DFT-PBE predicts that the (0001) surface of SrThRu4 (P-3m1) (another cut) has a surface formation energy of 0.84 J/m^2.

VASP (PBE) gives 1:1:1 F/H/NH₂-terminated 3C-SiC(111) (Si face, −3% strain) (remark: counted from the hydrogen-terminated face) a change in surface stress of -0.397 N/m.

DFT (r2SCAN) predicts that Mn4CoSb4 (Pmm2) has a ΔHf of -0.15 eV per atom.

VASP (LAK) predicts that In4PAs3 on AlGaSb2 at +0.6% strain, anion first (remark: positive if it keeps its carrier in the second material) has an offset between the valence band maxima of 0.386 eV and a conduction band edge offset of -0.549 eV.

DFT (r2SCAN) predicts that the dysprosium nickel germanide Dy₆Ni₁₆Ge₇ (Fm3̄m, No. 225) has an atomic volume of 14.3 Å^3/atom.

HSE06 defect energies in mass action gives WS2, doped with 10^20 cm⁻³ Nb, grown at 900 °C with anion share 0.7 (remark: an upper limit) a log10 of the compensating charge density in cm⁻³ of 12.

DFT (r2SCAN) predicts that the actinium palladium bismuth antimonide AcPdBiSb (P4/nmm, No. 129) has an atomic volume of 28.9 Å^3/atom.

RPBE predicts that the (001) surface plane of Mg-Mn-Ni compound Mg₂MnNi₂ (I4/mmm, No. 139) has a RPBE adsorption energy of H of 0.01 eV, a DFT-RPBE CO adsorption energy of -0.35 eV and a H adsorption energy minus CO adsorption energy (RPBE) of 0.36 eV.

hybrid DFT (HSE06) predicts that the sodium lithium hydride NaLi₃H₄ (Cmmm, No. 65) has a calculated smallest direct gap of 4.58 eV.

DFT (r2SCAN) gives the Ba-Rh-Pt compound Ba₂RhPt (P3̄m1, No. 164) an atomic volume of 30.2 Å^3/atom.

DFT (r2SCAN) gives CuBSeS (I2₁2₁2₁, No. 24) a ΔHf of -0.31 eV per atom.

DFT (r2SCAN) predicts that the platinum boride Pt₂B (Pnnm, No. 58) has an atomic volume of 13.1 Å^3/atom.

PBE-D3(BJ) gives FER-type SiO2 at 220 K and 6 bar an E − E_quartz of 10.3 kJ/mol per T.

r2SCAN+rVV10 gives the (202̄1) surface plane of iridium monoboride (P6̄m2, No. 187) a surface formation energy of 2.45 J/m^2.

band alignment in G0W0 (on r2SCAN's bands) gives the (100) surface plane of thallium lanthanum iodide TlLaI₄ (C2/m, No. 12) an ionisation potential of the most stable crystal face from one-shot GW of 7.36 eV and an EA (G0W0) of 3.77 eV.

DFT-PBE predicts that the Gd-Ta-Ir compound GdTaIr₆ (Fm3̄m, No. 225) has a density of 19.52 g/cm^3, an energy relative to competing phases of 137 meV/atom, a cohesive energy of 7.48 eV per atom and a DOS at EF of 0.65 per eV per atom.

DFT (r2SCAN) predicts that the (100) surface of Y3ThN4 (Pm-3m) has a surface formation energy of 1.11 J/m^2.

DFT-PBEsol predicts that Ag2SnCl6 (P-31m) has an atomic volume of 23.3 Å^3/atom.

HSE06+D3 predicts that CdIn2S4 (I-4) has a magnetization M of 0.00 Bohr magnetons per atom.

DFT (r2SCAN) predicts that the lanthanum palladium germanide LaPdGe (Pmmn, No. 59) has an atomic volume of 21.9 Å^3/atom.

VASP (PBE+U) gives Au(100)|MgO|NiO|MgO at −0.4% strain an electron work function of 3.56 eV, an ordering energy E_ord of 59.3 meV and a work of separation of 0.392 J/m^2.

r2SCAN+D4 gives thorium nitride chloride (P4/nmm, No. 129) a calculated energy band gap of 2.78 eV. Experiment gives ThNCl (P4/nmm) a band gap of 3.79 eV (UV-vis diffuse reflectance).

DFT (r2SCAN) predicts that NaAc₄AsTe₄ (R3̄m, No. 166) has a ΔHf of -1.75 eV per atom.

DFT (r2SCAN) predicts that SrLuPd2 (Fm-3m) has a density of 8.90 g/cm^3, an energy relative to competing phases of 160 meV/atom, a cohesive energy of 4.21 eV per atom and a DOS at EF of 0.47 per eV per atom.

Our DFT code (r2SCAN) predicts that a gate stack of MoC, 1.2 nm of HfO₂ and 0.4 nm of interfacial SiO₂ with 2 aluminum atom(s) incorporated in the cap plane and 1 nitrogen atom(s) in the oxygen plane has a threshold voltage (Vt) of 0.146 V, a channel sheet carrier density of 13.5 10¹²/cm² and a WF_eff of 4.33 eV.

HSE06, with the vacuum from r2SCAN+rVV10 predicts that the (0001) surface of K3Ag3As2 (R-3m) has a HSE06 ionization potential of 2.87 eV and an electron affinity (EA) from the HSE06 hybrid functional of 1.23 eV.

DFT (r2SCAN) gives the nickel thorium nitride Ni₂Th₃N₅ (Immm, No. 71) a ΔHf of -1.31 eV per atom.

DFT (r2SCAN) gives the Ba-Pd-Pt compound Ba₂PdPt₂ (Cmce, No. 64) a density of 10.14 g/cm^3, a cohesive energy of 4.72 eV per atom and a DOS at EF of 0.252 per eV per atom.

DFT (r2SCAN) gives the holmium nickel antimonide Ho₂NiSb₂ (P4̄m2, No. 115) (remark: 4f levels left out) a calculated energy band gap of 0.00 eV.

DFT (r2SCAN) gives RhZnGa (Pnma) a ΔHf of -0.51 eV per atom.

r2SCAN+rVV10 predicts that TlOBr (Pmmn, No. 59) has a density of 7.27 g/cm^3, an energy relative to competing phases of -5 meV/atom and a cohesive energy of 2.96 eV per atom.

DFT (r2SCAN) gives the (001) surface plane of Ir-Ga-Sn compound Ir₃Ga₂Sn₂ (I4/mmm, No. 139) a workfunction of 4.84 eV.